DFT results

Q: What does TPSS give for Li2Co3TaO8 (No. 166)?
A: The electron effective mass m* is 1.15 m₀.

Q: What does HSE06 give for Rb4GaVF12 (P-3m1)?
A: The calculated electronic band gap is 2.84 eV.

Task: estimate the PBEsol result for Ti3Mo3Al2C4 (No. 156).
Answer: average volume per atom 12.1 Å3/atom

Task: estimate the PBE result for Cu2PbO2 (No. 15).
Answer: calculated electronic band gap 0.67 eV
In the lab, it shows a band gap of 1.7 eV (powder, optical measurement).

Q: What does PBEsol give for MnOTe (Imm2)?
A: The total magnetic moment per atom is 0.00 μB per atom.

Q: What does PET-OMat-S (machine-learned potential) give for MnAuNiIn (No. 216) (remark: without LO-TO splitting)?
A: The highest-frequency Γ mode without LO–TO splitting is 164 cm^-1.

Q: What does LDA give for BeMg3Hg3Te7 (No. 160) (remark: doubtful: the gap is so narrow that the bands may be inverted)?
A: The electron effective mass m* is 0.04 m₀.

Task: estimate the PBEsol result for RuCo (Pm).
Answer: total magnetic moment per atom 0.43 μB per atom